Simulation summary

Formula; Symmetry; Functional; Remark; Result; measured
IrS2; Pnma; PBE+D3; -; E_f -0.5 eV/atom; formation enthalpy -138 kJ/mol
ferberite (FeWO4); P2/c; r2SCAN+U; -; spin moment per Fe atom 3.45 μ_B; ordered moment 4.75 μB (for Fe, 30 K, neutron powder diffraction)
CsCdAuS2; Cmme; RPBE; -; E_f -0.7 eV/atom; -
2H-tin disulfide; -; PBE+D3; the highest polar mode's; zone-center TO phonon frequency 333 cm⁻¹; -
hcp rhenium; -; r2SCAN+rVV10; -; "aggregate shear modulus 185 GPa; tensile modulus (isotropic) 481 GPa; aggregate Poisson's ratio 0.300; single-crystal elastic constant C11 669 GPa; single-crystal elastic constant C12 305 GPa; single-crystal elastic constant C13 233 GPa"; shear modulus 180 GPa (polycrystal), Young's modulus 460 GPa (hcp, 293 K, in tension), Poisson's ratio 0.26 (polycrystal, 298 K), C11 612.5 GPa (single crystal, 300 K), C12 275.3 GPa (hexagonal, single crystal, 298 K), C13 195.9 GPa (hexagonal, single crystal, 293 K, ultrasonic)
KAl3(SO4)2(OH)6; R-3m; DFT (r2SCAN); -; "aggregate shear modulus 52.2 GPa; tensile modulus (isotropic) 123 GPa; aggregate Poisson's ratio 0.180; single-crystal elastic constant C11 192 GPa; single-crystal elastic constant C12 49.4 GPa; single-crystal elastic constant C13 25.4 GPa"; -
PbVO5SeF; No. 61; rev-vdW-DF2; -; "a 8.166 angstrom; lattice constant b 12.979 angstrom; c-axis lattice parameter 9.850 angstrom"; a = 8.147, b = 13.026, c = 9.812 Å (293 K, diffraction, on the paper's own axes)
gadolinium calcium oxyborate (Ca4GdO(BO3)3); No. 8; r2SCAN0; -; computed bandgap energy 7.3 eV; -
shcherbinaite (vanadium(V) oxide); -; hybrid DFT (HSE06); -; computed minimum direct energy gap 4.07 eV; smallest direct gap 2.3 eV (powder, diffuse reflectance)
Heusler MnRh2Ge; -; rev-vdW-DF2; in its own antiferromagnetic order; net magnetic moment μ 0.0 μB per atom; saturation moment per atom 1.07 μB (L21, spontaneous magnetisation at 4.2 or 5 K)
Hg2Pt; No. 123; HSEsol; -; TD 184 K; Debye temperature 167 K (tetragonal, from recoil-free fraction, two-phase HgPt + Hg2Pt sample, 199Hg Mössbauer spectroscopy)
olivine-type beryllium aluminate; -; B3LYP; -; computed bandgap energy 8.6 eV; band gap 9.0 eV (single crystal, 300 K, estimate from VUV reflection and luminescence excitation spectra)